First-principles data

According to HSE06, tetragonal Pt8NiPd in #83 (+1.6% biaxial strain in the (001) plane, other dimensions held) (remark: doubtful) has a ΔE vs. the undeformed cell of 11.93 meV atom⁻¹ and an average in-plane stress (σ_xx + σ_yy)/2 (tensile > 0) of 7.586 GPa. At the r²SCAN level, HfNbRh6 in P4/mmm shows a formation energy per atom of -0.69 eV atom⁻¹. At the PBEsol level, orthorhombic Cd2HgSeTe2 in #44 (remark: doubtful: it relaxed to a cell whose proportions differ from the given one's by over 8%) shows an atomic volume of 32.2 Å³ per atom. According to MS1, B19 MoIr has a formation energy per atom of -0.34 eV atom⁻¹. According to HSE06+D3(BJ), monoclinic Ca2CdBr6 in #12 has a formation energy per atom of -2.03 eV atom⁻¹. At the HSE12 level, Sn6GeSi3 in R3m shows a calculated band gap E_g of 0.00 eV. According to PET-MAD-S 1.6 (machine-learned potential), monoclinic PbHg4Te3Se2 in #12 has a bulk modulus B_0 of 50 GPa. At the HSEsol level, trigonal Ni2Zn2Ge in #164 (remark: without LO-TO splitting) shows an ω_max(Γ) of 275 cm^-1. At the CHGNet 0.3.0+D3(BJ) (machine-learned potential) level, rhombohedral Ca2CdTeO6 in #146 shows an atomic volume of 13.3 Å³ per atom. At the HSE06 level, orthorhombic SrB2O4 (strontium metaborate) in #66 shows an atomic volume of 10.8 Å³ per atom. Experimentally, SrB2O4 (Pbcn) has a volume of 12.26 Å³/atom (293 K, diffraction). At the G0W0+BSE level, orthorhombic ScAlO3 (scandium orthoaluminate) in #26 shows an electron–hole binding energy of the lowest direct excitonic state of 0.710 eV and a real part of the complex refractive index at 589 nm with excitonic effects of 2.004. At the PBEsol level, BeCd2SeTe2 in P3m1 shows a minimum optical phonon frequency ω_min at the Γ point (imaginary modes negative) of 22.79 cm^-1. According to HSE06, tetragonal ZrTiAg2Cu2In2 in #115 has a calculated band gap E_g of 0.00 eV. According to TM, rhombohedral MgMoBr6 in #148 has a DOS within ~0.2 eV of E_F of 0.416 states/eV per atom, a spin polarization near E_F of 100 % and a maximum spin magnetic moment on a single atom of 1.753 μB. At the optB86b-vdW level, pyrite-type platinum diphosphide (remark: doubtful: it includes the strain energy of another functional's geometry) shows a formation energy per atom of -0.71 eV atom⁻¹. At the LDA level, orthorhombic BaCaAu4Si4 in #65 (remark: doubtful: it includes the strain energy of another functional's geometry) shows a formation energy per atom of -0.53 eV atom⁻¹.